Calculated properties

Compound, Symmetry, System, Method, Remark, Result, experimental value
diamond-cubic Ge, Fd-3m, -, LDA, -, density of states within about 0.2 eV of the Fermi energy 0.013 states/eV per atom, -
LiTaO3, Cmcm, -, WC, -, cell volume per atom 14.0 Å3/atom, LiTaO3 (R3c): volume 10.56 Å³/atom (diffraction)
orthorhombic Co2Ag2Cd9, Fmm2, -, PBE, -, cell volume per atom 19.5 Å3/atom, -
GeSi2O6, C2, +1.5% biaxial strain in the (100) plane, LDA, -, electron band mass 0.56 m_0, -
gamma-In2S3, P-3m1, "+2% biaxial strain in the (0001) plane, other dimensions held", LDA (VWN), -, theoretical electronic band gap 0.33 eV, "In2S3 (γ, P-3m1): optical gap 1.44 eV (300 K, Sb-doped, absorption)"
cubic zirconium dioxide, Fm-3m, -, PBE, -, cell volume per atom 11.1 Å3/atom, volume 10.99 Å³/atom (diffraction)
spinel cadmium indium selenide, -, -, PBEsol, -, cell volume per atom 26.3 Å3/atom, -
In4P2BiSb, R3m, -, PBEsol, -, cell volume per atom 30.5 Å3/atom, -
Ni (nickel), -, -, PET-OMat-S (machine-learned potential), -, isotropic shear modulus μ (Hill approximation) 93.12 GPa; Young's modulus (Voigt–Reuss–Hill average) 242.9 GPa; C11 283.6 GPa; C12 168.2 GPa; C44 128.4 GPa; Poisson's ratio (Hill) 0.304, "shear modulus 80 GPa, Young's modulus 200 GPa (fcc, 298 K), C11 246.5 GPa (fcc), C12 154.9 GPa (fcc, 298 K), C44 124.2 GPa (single crystal, 300 K), Poisson's ratio 0.31 (fcc, 298 K)"
orthorhombic CrNbO4 (chromium niobate), Cmmm, uniaxial strain ε = +0.75% along [010], revPBE, -, magnetization M 0.50 Bohr magnetons per atom, -
trigonal Se (selenium), P3121, -, PBEsol, -, bulk modulus 29 GPa, "bulk modulus 9.1 GPa (hexagonal, 298 K)"
tetragonal KNaHI, P4mm, -, r2SCAN, without LO-TO splitting, highest-frequency Γ mode without LO–TO splitting 767 cm^-1, -
rhombohedral TaCu, R-3m, -, WC, -, density of states within about 0.2 eV of the Fermi energy 0.764 states/eV per atom; mean magnitude of the group velocity on the Fermi surface 5.397 10⁵ m/s, -
rhombohedral BaAl2ZrO6, R32, under 1.5 GPa pressure, PBEsol, -, change in cell volume -0.841 %, -
hexagonal ordered Sn0.5Ge0.5, P63/mmc, -, PBEsol, doubtful, mean magnitude of the group velocity on the Fermi surface 10.52 10⁵ m/s, -
CuInC2O6, R-3, -, PBE+U, -, cell volume per atom 11.1 Å3/atom, -